DFT results

CoCaF6 in R-3m by PBEsol+SOC → DOS within ~0.2 eV of E_F 0.650 states/eV per atom, largest atomic spin magnetic moment 0.725 μ_B, maximum absolute site-resolved orbital moment m_orb 0.197 μ_B
Sn3Pu in Pm-3m by DFT (LDA) (remark: not the ground state) → formation energy -0.46 eV per atom
Al2InNP2 in P3m1 by DFT-r2SCAN → formation energy -0.44 eV per atom
H4MnAs3NS6 in R3, +2.25% biaxial strain in (0001), no Poisson relaxation by r²SCAN+rVV10 → net magnetization 0.33 μB per atom
SnAl2ZnN4 in Pm by DFT-PBEsol → calculated bandgap 0.80 eV
In2ZnSe4 in P-42m by mTASK → effective mass of electrons 0.20 m_e
TlLiKAs in R3m by DFT (LDA) → formation energy -0.43 eV per atom
HP1-SiS2 in P2_1/c by HSE06+D3 → mean atomic volume 23.9 Å3/atom [measured: SiS2 (I-42d): volume 21.34 Å³/atom (diffraction)]
Ir3Co in Pm-3m by DFT-PBEsol → bulk modulus 361 GPa
FeCrNa6Si2C2O14 in Pm, strained +2.25% in shear between [010] and [100] by r²SCAN+rVV10 (remark: not the ground state) → net magnetization 0.31 μB per atom
ZnTiO3 in R-3, R-3 order with 38% unlike pairs by DD-RSH-CAM → calculated bandgap 5.21 eV [measured: ZnTiO3 (cubic): optical gap 3.36 eV (direct Tauc plot, phase assigned within multiphase powder, diffuse reflectance Tauc plot)]
Al3Mo2 in I4/mmm, +1.2% equibiaxial strain in (001) by DFT (LDA) → DOS within ~0.2 eV of E_F 0.517 states/eV per atom